First-principles data

Measurements on MnO2 (P42/mnm) find a band gap of 0.26 eV (powder). hybrid DFT (HSE06) gives ramsdellite MnO2 (space group Pnma) a calculated bandgap energy of 3.07 eV.

r²SCAN+U+rVV10 predicts that Ag2O9S2V (space group No. 9) has a volumetric mass density of 4.48 g/cc and a signed distance to the hull of all other phases (positive above) of 38 meV/atom.

r²SCAN+U gives Cr2GeO5 (space group No. 9) a largest site-resolved magnetic moment of 2.38 Bohr magnetons, a magnetic polarization J of 0.00 T and an energy of the lowest non-ferromagnetic order relative to the ferromagnetic state of -25 meV per magnetic atom.

DFT (r2SCAN) predicts that Fe4Co (space group I4/mmm) has a volumetric mass density of 8.12 g/cc, a signed distance to the hull of all other phases (positive above) of -6 meV/atom, a cohesive energy Ec of 4.79 eV/atom and a D(EF) of 0.41 per eV per atom.

G₀W₀@HSE06 with spin-orbit coupling predicts that wurtzite BiIn (start: HSE06) has an energy margin of the topological classification (G0W0) of 0.60 eV, a signed inversion gap at the G0W0 level (negative when bands are inverted) of -0.60 eV and a persistent inversion energy in the single-shot GW approximation of -0.60 eV.

hybrid DFT (HSE06) gives Li2Mn4N3NaS (space group No. 99) a calculated bandgap energy of 0.00 eV.

DFT (r2SCAN) predicts that Cu5GaO4 (space group P-1) (remark: the magnetic order is undecided) has a largest site-resolved magnetic moment of 0.60 Bohr magnetons, a magnetic polarization J of 0.00 T, a Fermi-level spin polarization magnitude of 0.00 % and an energy of the lowest non-ferromagnetic order relative to the ferromagnetic state of -23 meV per magnetic atom.

r²SCAN+rVV10 predicts that CrCuMgTe3 (space group No. 12) has a calculated bandgap energy of 0.00 eV.

DFT (r2SCAN) predicts that Au2O3Zn2 (space group No. 2) has a volumetric mass density of 10.20 g/cc, a signed distance to the hull of all other phases (positive above) of 38 meV/atom, a cohesive energy Ec of 3.56 eV/atom and a D(EF) of 0.07 per eV per atom.

r²SCANh predicts that Co3MnO14Y4 (space group No. 166) has a largest site-resolved magnetic moment of 2.60 Bohr magnetons, a magnetic polarization J of 0.00 T and an energy of the lowest non-ferromagnetic order relative to the ferromagnetic state of -4 meV per magnetic atom.

DFT (r2SCAN) gives GaHf3N5 (space group No. 63) a total magnetic moment per atom of 0.00 μB/atom.

r²SCAN+DMFT at 600 K with a fixed double counting predicts that Fe4Si2Y (space group No. 58) (double counting: fixed, bands: r2scan, kelvin: 600) has a DMFT magnetic-ion character of the band-edge states (lesser of the two edge values, 0 if there is no gap or a broad band defines it) of 0.00 %.

r²SCAN+rVV10 gives B5AsN4 (space group P21) a volume of 9.7 Å3/atom.

As measured, F3Mn (C2/c) has a formation enthalpy of -1071.1 kJ/mol, or -2.7753 eV/atom (298 K). hybrid DFT (HSE06) predicts that F3Mn (space group No. 15) has a formation energy per atom of -2.73 eV/atom.

DFT (r2SCAN) predicts that Ti2RuSi (space group F-43m) has a total magnetic moment per atom of 0.50 μB/atom.

DFT (r2SCAN) gives AlLaMg3N4 (space group No. 84) (spin polarisation off) a volume of 12.9 Å3/atom.

DFT (r2SCAN) predicts that BGaO5Si (space group No. 14) has a calculated bandgap energy of 5.16 eV.

r²SCAN+DMFT at 600 K with a fixed double counting, paramagnetic predicts that CoRh5Zr2 (space group No. 123) (double counting: fixed, bands: r2scan, kelvin: 600) has an Eg (DMFT, paramagnetic) of 0.0 eV, a mass renormalisation factor within DMFT of 1.33, a largest persistent on-site moment along one axis in the paramagnetic DMFT solution of 0.57 Bohr magnetons and a largest equal-time local moment along one axis in DMFT of 1.56 Bohr magnetons.

DFT (r2SCAN) predicts that NV(310) surface (space group No. 139) (remark: perhaps lowered by a distortion) has a surface energy γ of 1.78 J/m².

r²SCAN+rVV10 predicts that O7SiTa2 (space group No. 65) has a formation energy per atom of -2.91 eV/atom.

DFT (r2SCAN) gives CoGeSbV2 (space group No. 187) a volume of 15.9 Å3/atom.

r²SCAN+U gives GaO3Ti (space group No. 55) a largest site-resolved magnetic moment of 0.76 Bohr magnetons, a magnetic polarization J of 0.00 T and an energy of the lowest non-ferromagnetic order relative to the ferromagnetic state of -100 meV per magnetic atom.

DFT (r2SCAN) predicts that Pt2TiGe (space group Pmm2) (remark: the magnetic order is undecided) has a largest site-resolved magnetic moment of 0.07 Bohr magnetons, a magnetic polarization J of 0.00 T, a Fermi-level spin polarization magnitude of 3 % and an energy of the lowest non-ferromagnetic order relative to the ferromagnetic state of 2 meV per magnetic atom.

DFT (r2SCAN) predicts that O7Pb2Ta2 (space group No. 36) (spin polarisation off) has a calculated bandgap energy of 3.19 eV.

DFT (r2SCAN) predicts that Cr2N3W (space group No. 194) has a volumetric mass density of 9.71 g/cc, a signed distance to the hull of all other phases (positive above) of 43 meV/atom, a cohesive energy Ec of 5.58 eV/atom and a D(EF) of 0.34 per eV per atom.

r²SCAN+rVV10 gives F2Ru3Se5 (space group No. 29) a volumetric mass density of 7.33 g/cc, a signed distance to the hull of all other phases (positive above) of 125 meV/atom and a cohesive energy Ec of 4.31 eV/atom.

r²SCAN+rVV10 predicts that Cu3Ga2Sb3 (space group No. 143) has a formation energy per atom of -0.09 eV/atom.

r²SCAN+U predicts that LiFe(SO4)F (space group C2/c) has a volume of 11.0 Å3/atom.

DFT (r2SCAN) predicts that Ba3Cu2O5 (space group No. 63) has a volumetric mass density of 6.10 g/cc, a signed distance to the hull of all other phases (positive above) of 7 meV/atom and a cohesive energy Ec of 4.86 eV/atom.

hybrid DFT (HSE06) predicts that AgBiCs2 (space group No. 63) has a calculated bandgap energy of 1.46 eV.

r²SCAN+U gives MnO4Ti (space group No. 109) a volumetric mass density of 4.68 g/cc and a signed distance to the hull of all other phases (positive above) of 21 meV/atom.

r²SCAN+U gives O6PdV2Zn (space group No. 10) a formation energy per atom of -1.76 eV/atom.